Within PBEsol, hafnium on the niobium site (HfNb) in Nb2Ta6Ti (#164) (1 in 8) is found to have a N(E) within ~0.4 eV of EF of 1.387 states/eV per atom. Cadmium on the mercury site (CdHg) in Hg2Rh (#123) (1 in 16) was studied in TM, where its N(E) within ~0.4 eV of EF equals 0.419 states/eV per atom. Within rVV10, BiGaSb2Se6 (#8) is found to have a hole conductivity effective mass (directional harmonic mean) of 0.408 m₀. Ba2Rh (#136) was studied in r2SCAN+SOC, where its theoretical band gap equals 0.00 eV. Within HISS, the (100) surface plane of lanthanum vanadate (#125) (11.5 Å film) is found to have a theoretical band gap of 5.15 eV. As measured, bulk LaVO4 (monoclinic monazite, P21/c) has a band gap of 3.5 eV (powder). A sheet of SnInS2Br (P21/m) (1 layer) was studied in r2SCAN+rVV10, where its cleavage energy equals 0.31 J/m^2. The (110) surface plane of Cs2F6Hg (#225) (6.4 Å film) was studied in HSE06 (remark: doubtful), where its electron affinity (EA) equals 7.52 eV. Within HSE06, the (010) surface plane of NaO8S2Tm (#11) (3.4 Å film) is found to have a magnetic moment of 0.17 Bohr magnetons per atom. Within rVV10, a neutral molybdenum vacancy (VMo) (next to 3 Se and 3 Te) in MoSe2TaTe2 (#156) (36-atom cell, from the pure elements) is found to have a defect formation enthalpy ΔHf of 3.19 eV. Within r2SCAN+rVV10, nickel on the copper site (NiCu) in CuLaPdY (#216) (1 in 8) is found to have a substitutional energy of -0.13 eV. Within HSE06, LaMg2Zn3 (#191) is found to have a N(E) within ~0.4 eV of EF of 0.356 states/eV per atom. Cobalt on the magnesium site (CoMg) in magnesium cyanamide (#166) (1 in 16) was studied in PET-OMat-S (machine-learned potential), where its substitutional energy equals 3.89 eV. The (100) surface plane of Ag3Sn (#139) (4.2 Å film) was studied in MS0 (remark: doubtful: the k-mesh, or the interpolation on it, may be too coarse), where its N(E) within ~0.2 eV of EF equals 0.470 states/eV per atom. A neutral lanthanum vacancy (VLa) (next to 2 P, 1 Sn and 3 Te) in La4PSnTe2 (#10) (32-atom cell) was studied in HSE06, where its N(E) within ~0.4 eV of EF equals 0.184 states/eV per atom. Within PBEsol, a neutral tellurium vacancy (VTe) (4-fold site) in Cs2Te3 (#71) (35-atom cell) (remark: doubtful: the moment doesn't fit the electron count, so bands are partly filled on this k-mesh) is found to have a net spin magnetic moment per cell of 0.753 μ_B and a largest on-site spin moment of 0.070 μ_B. Within r2SCAN, sulfur on the nitrogen site (SN) (site 2 of 2) in MgNSc3 (#1) (1 in 6) is found to have a N(E) within ~0.4 eV of EF of 0.854 states/eV per atom. PtTa5 (#12) was studied in EAM (force field), where its G_Hill equals 61.51 GPa, its VRH Young's modulus equals 166.6 GPa, its Poisson's ratio (Hill) equals 0.354, its polycrystalline P-wave velocity equals 3.992 km s⁻¹, its polycrystalline transverse sound velocity equals 1.899 km s⁻¹ and its elastic Debye temperature θD equals 243.3 K. Within PBEsol, MgO5TiZr (#12) is found to have a B0 of 158 GPa. Tellurium on the phosphorus site (TeP) in B2NP (#26) (1 in 16) was studied in LDA (remark: doubtful: it includes the strain energy of another functional's geometry), where its substitutional energy equals 5.80 eV. The (101) surface of Co2TlSe2 (I4/mmm) (3.6 Å film) was studied in r2SCAN, where its N(E) within ~0.2 eV of EF equals 0.244 states/eV per atom. The (101) surface plane of IS4Ti2Y (#123) (12.4 Å film) was studied in PBEsol, where its workfunction equals 4.78 eV. The (100) surface plane of Al3Ga2InP6 (#5) (11.7 Å film) was studied in N12-SX (remark: doubtful: it includes the strain energy of another functional's geometry), where its specific surface energy equals 0.91 J/m^2. CGeSi3 (#166) was studied in GFN1-xTB (tight binding), where its N(E) within ~0.4 eV of EF equals 0.095 states/eV per atom. Within HSE06, the (100) surface plane of Au5Pd4 (#139) (8.5 Å film) (remark: doubtful: it includes the strain energy of another functional's geometry) is found to have a specific surface energy of 1.41 J/m^2. The (110) surface plane of InPdTiZr (#99) (12.8 Å film) was studied in r2SCAN, where its average nearest-neighbour interatomic distance equals 2.764 angstrom, its slab thickness between the outermost nuclei equals 11.17 angstrom and its min. internuclear distance equals 2.571 angstrom. Within r2SCAN+D3(BJ)-ATM, BiO6ScSr2 (#14) is found to have a cell volume per atom of 13.7 Å^3/atom. Cu2GaZr (#225) was studied in LDA, where its N(E) within ~0.2 eV of EF equals 0.300 states/eV per atom and its Fermi velocity averaged over the Fermi surface equals 7.402 10⁵ m/s. The (100) surface plane of MgN4Zr3 (#139) (4.5 Å film) was studied in HSE06, where its theoretical band gap equals 0.00 eV. NbTi2C3 (P-3m1) was studied in r2SCAN, where its length of lattice vector a equals 3.103 angstrom, its c equals 7.572 angstrom, its density ρ equals 5.908 g/cm3, its average nearest-neighbour interatomic distance equals 2.185 angstrom and its min. internuclear distance equals 2.174 angstrom. Tantalum on the neptunium site (TaNp) in NpSi3 (#123) (1 in 8) was studied in PBEsol, where its substitutional energy equals 1.71 eV. Within r2SCAN+D3(BJ)-ATM+SOC, germanium on the tin site (GeSn) in CaSn2Y (#123) (1 in 16) (remark: doubtful: it includes the strain energy of another functional's geometry) is found to have a substitutional energy of 0.26 eV. Within optB88-vdW, the (100) surface plane of Cl2H3Rb5 (#12) (12.5 Å film) (remark: doubtful: it includes the strain energy of another functional's geometry) is found to have a specific surface energy of 0.41 J/m^2.